Simulation summary

Formula; Space group; Theory; Remark; Result; experiment
CsCl-type LaAs; -; r2SCAN+rVV10; -; volume per atom 25.9 Å^3/atom; LaAs (Fm-3m): volume 28.72 Å³/atom (diffraction)
Li2CuAl3; P63/mmc; r2SCAN, for the best-conducting or the mean polarisation; -; lowest plasmon energy (best-conducting or mean polarization) 13.96 eV; -
tetragonal Ag2SiAs2; I-42d; DFT-r2SCAN; -; volume per atom 20.6 Å^3/atom; -
orthorhombic CHPO; Pmn21; DFT-r2SCAN; -; ΔE_f -0.67 eV per atom; -
tetragonal LaRuN2; P4/mmm; phonons alone in PBEsol, at 300 K; -; electron mean free path λ (300 K) 5.2 nm; -
rhombohedral KNa3In4O8; R-3m; DFT-r2SCAN; -; calculated minimum direct energy gap 2.60 eV; -
TlSnCl3; Cmc21; r2SCAN+rVV10; -; volume per atom 29.4 Å^3/atom; -
Ca2YN2; P-3m1; optB86b-vdW; -; calculated energy band gap 0.00 eV; -
tetragonal SrRh2Si2; I4/mmm; DFT-r2SCAN; -; calculated energy band gap 0.00 eV; -
cubic RbCdSb; P213; DFT-r2SCAN; -; net spin moment 0.00 Bohr magnetons per atom; -
cubic K2MgRuH6; Fm-3m; rev-vdW-DF2; -; calculated energy band gap 0.56 eV; -
trigonal GaAlN2; P3m1; DFT-r2SCAN; -; volume per atom 10.9 Å^3/atom; -
MgTlBiH; P4/nmm; DFT-r2SCAN; -; ΔE_f -0.12 eV per atom; -
rhombohedral NaTlO; R-3m; r2SCAN+rVV10; without LO-TO splitting; highest-frequency Γ mode without LO–TO splitting 390 cm⁻¹; -
orthorhombic PdSn4; Ccce; DFT-r2SCAN; -; "energy width of the hyperbolic regime 0.00 eV; chroma 0.00; CIE 1976 lightness (L*) 88; CIELAB a* 0.00; b* (yellowness/blueness) 0.00; minimum plasma frequency over polarization directions 4.33 eV"; -
hexagonal Nb5Si3B; P63/mcm; DFT-r2SCAN; -; "calculated density 6.99 g/cm³; E_compound − E_competing phases -6 meV atom⁻¹; cohesive energy 6.57 eV per atom; N(E_F) 0.46 per eV per atom"; -